crystal, symmetry, system, theory, remark, result, observed
Ba2Pt8As, Cm, -, HSE06 hybrid DFT, -, mean density of states in a window of roughly ±0.4 eV centred on EF 0.356 states/eV per atom, -
PtNb2S6, #12, "2D sheet, 2 monolayers", DFT-LDA, -, vacuum work function 5.87 eV, -
Ca2PdIn(110) surface, #123, t_film = 5.0 Å, DFT-LDA, doubtful: it includes the strain energy of another functional's geometry, surface energy γ 0.76 J/m2, -
BaAgCuSb2(100) surface, #129, t_film = 4.7 Å, PET-OMat-S (machine-learned potential), -, surface energy γ 0.48 J/m2, -
MgTiTa, P4/nmm, "(110) surface, 9.2 Å film", EAM (force field), -, surface energy γ 1.17 J/m2, -
TiMo(100) surface, #59, t_film = 4.4 Å, HSE06 hybrid DFT, -, vacuum work function 4.50 eV, -
BaIr2In9, #191, -, r2SCAN meta-GGA, -, a 8.919 Å; cell parameter along the c axis 4.327 Å, "a = 8.855, c = 4.27 Å (293 K, diffraction)"
LaRhAsF, #129, -, MS-B86bl, "doubtful: the average over energy may be far from the value at the Fermi level itself, and can even change the other way", mean density of states in a window of roughly ±0.2 eV centred on EF 0.358 states/eV per atom, -
YbB12(001) surface, #225, t_film = 3.7 Å, r2SCAN+SOC, -, calculated energy band gap 0.00 eV, "bulk YbB12 (Fm-3m): optical gap 0.03 eV (approximate, low-temperature Kondo semiconducting state, optical conductivity)"
CaMgInZn4, #119, -, MS0, doubtful: it includes the strain energy of another functional's geometry, ΔH_mix relative to CaMg2Zn4 (I4/mmm) and CaIn2Zn4 (I4/mmm) -31.62 meV/atom, -
Al21Si2P10As9, P3, far pair, r2SCAN meta-GGA, -, a 10.45 Å; cell parameter along the c axis 9.692 Å; minimum Si–Si separation 6.843 Å, -
KAg2VO4, #121, -, r2SCAN+D3(BJ)-ATM, -, formation energy per atom -1.65 eV/atom, -
CoPtGe4, #166, -, HSE06 hybrid DFT, -, mean density of states in a window of roughly ±0.2 eV centred on EF 0.202 states/eV per atom, -
CuAl2Se4, #121, "As at the Se position, site fraction 1/20", N12, -, mean density of states in a window of roughly ±0.4 eV centred on EF 0.452 states/eV per atom, -
Ti4Al, #15, "Tl at the Al position, site fraction 1/6", PET-OMat-S (machine-learned potential), -, substitution energy E_sub 1.03 eV, -
Ag8Al(001) surface, #139, t_film = 6.1 Å, optB88-vdW, doubtful: it includes the strain energy of another functional's geometry, surface energy γ 1.18 J/m2, -
La2Pt8NiPd, #187, -, DFT (PBEsol), -, bulk modulus B 196 GPa, -
Mg3RuO6, R-3, "Fe substituting for Ru (site 2 of 2), 1 in 4", r2SCAN meta-GGA, -, a 8.522 Å; cell parameter along the c axis 10.06 Å; ⟨d⟩ from the doped site to its 6 NNs 1.859 Å; change in cell volume per atom -1.239 %, -
H8CdCuO4Cl4, #2, "S at the Cl position (2-fold site), site fraction 1/12", DD-RSH-CAM, doubtful, calculated largest energy gap near the Fermi level 3.098 eV, -
Ag5Pb2O6, #162, "neutral O interstitial, 39-atom supercell", HSE06 hybrid DFT, -, mean density of states in a window of roughly ±0.4 eV centred on EF 0.079 states/eV per atom, -
IrIn3, #63, -, DFT (PBEsol), -, bulk modulus B 103 GPa, -
CdAlSbS(11-20) surface, #160, t_film = 4.3 Å, PBEsol+D3(BJ), -, calculated energy band gap 2.27 eV, -
La5Cu2Bi, #140, -, r2SCAN+SOC, -, mean density of states in a window of roughly ±0.4 eV centred on EF 1.120 states/eV per atom, -
Hf3Co2Ga4, #143, "neutral Co monovacancy (next to 6 Ga and 3 Hf), relative to the pure elements, supercell of 27 atoms", BEEF-vdW, doubtful: it includes the strain energy of another functional's geometry, defect formation enthalpy ΔHf 1.43 eV, -
Sn2Si3C2Ge3, #5, -, r2SCAN meta-GGA, -, a 11.39 Å; cell parameter along the b axis 5.264 Å; cell parameter along the c axis 8.234 Å, -
TiTaFeCo(110) surface, #216, t_film = 6.3 Å, DFT (PBEsol), -, surface energy γ 2.35 J/m2, -
AgCu8, R-3, "(10-11) surface, 15.1 Å film", HSE06 hybrid DFT, doubtful: it includes the strain energy of another functional's geometry, surface energy γ 1.51 J/m2, -
RbNa2AuO2(001) surface, #58, t_film = 10.1 Å, r2SCAN meta-GGA, -, electron affinity 1.73 eV, -
KCuTe(11-20) surface, #194, t_film = 8.8 Å, HSE06 hybrid DFT, -, electron affinity 2.16 eV, -
CrB-type SrGe(001) surface, -, t_film = 6.2 Å, r2SCAN meta-GGA, -, surface energy γ 0.74 J/m2, -
Rb2NaMgF6, #225, "Sc at the Mg position, site fraction 1/4", v2-sregTM, -, mean density of states in a window of roughly ±0.4 eV centred on EF 1.265 states/eV per atom, -
AlGaBi2V4O16, #1, -, r2SCAN meta-GGA, -, mean nearest-neighbour (NN) distance of aluminum for a coordination number of 5 1.872 Å, -